DFT results

tetragonal MgO₃Zn₂ in I4̄m2, tetragonal (P = 5 GPa) was studied in rSCAN, where its volume equals 11.4 Å³/atom.
tetragonal AgGa₂Ti₃ in P4/mmm, tetragonal was studied in DFT-HSE06, where its lowest optical phonon at the zone centre (negative if imaginary) equals 86.42 cm⁻¹.
Within PBEsol0, orthorhombic O₈SiTi₂Zr in Cmmm, orthorhombic is found to have a theoretical smallest direct gap of 4.218 eV.
ZnCdN4F4 in C2/m was studied in r²SCAN+D3(BJ), where its energy of formation equals -1.46 eV/atom.
cubic Br₆Fr₂InTl in Fm3̄m, cubic was studied in HLE16, where its theoretical smallest direct gap equals 2.922 eV.
orthorhombic OsB2 in Pmmn (at 3 GPa) was studied in DFT-r2SCAN, where its longest distance from B to its first shell of neighbours equals 1.895 Å and its change in volume equals -0.915 %.
Within r²SCAN+D3(BJ)-ATM, rhombohedral Cd₃MgS₂Se₂ in R3m, rhombohedral is found to have a hole mass (harmonic mean over directions) of 0.411 m_e.
B3N2P in I-4m2 (at 9 GPa) was studied in GFN1-xTB (tight binding), where its lowest optical phonon at the zone centre (negative if imaginary) equals 328.5 cm⁻¹.
monoclinic BrCl₂HNa₄ in P2/m, monoclinic was studied in PET-OMAD-S+D3(BJ) (machine-learned potential), where its energy of formation equals -1.44 eV/atom.
Within MACE-MPA-0+D3(BJ) (machine-learned potential), monoclinic GeO₈P₂Sr in C2/m, monoclinic (under uniaxial strain of +0.5% in the [010] direction) is found to have an energy relative to the unstrained cell of 0.201 meV/atom and a uniaxial stress, positive in tension of 1.035 GPa.
Within DFT-PBEsol, rhombohedral MoV₆ in R3̄, rhombohedral (-1.5% (0001) biaxial strain) is found to have a density of states within about 0.2 eV of the Fermi level of 1.435 states/eV per atom, an energy relative to the unstrained cell of 3.807 meV/atom and a mean in-plane stress, positive in tension of -2.654 GPa.
Within DFT-r2SCAN, monoclinic Mg₂O₇Ta₂ in C2/m, monoclinic is found to have a lowest optical phonon at the zone centre (negative if imaginary) of 27.25 cm⁻¹.
rhombohedral GaS in R3̄m, rhombohedral (under +0.75% shear between [112̄0] and [0001]) was studied in BEEF-vdW, where its theoretical band gap equals 1.56 eV. Experimentally, GaS (3-layer polytype, R-3m) has a band gap of 2.55 eV (film, room-temperature photoluminescence).
Within DFT-HSE06, monoclinic Cd₄MgSe₅TeZn in Cm, monoclinic (-3% (001) biaxial strain) is found to have a lattice constant a of 15.54 Å, a lattice constant b of 4.188 Å, a lattice constant c of 10.61 Å, a density of 5.289 g/cm³, a mean distance to the nearest neighbour of 2.571 Å and a shortest distance from Se to its first shell of neighbours of 2.492 Å.
Within DFT-r2SCAN, Ta2Ge in I4/mcm is found to have a volume of 16.7 Å³/atom.
monoclinic Mo₅W in C2/m, monoclinic was studied in DFT-HSE06, where its density of states within about 0.2 eV of the Fermi level equals 0.422 states/eV per atom.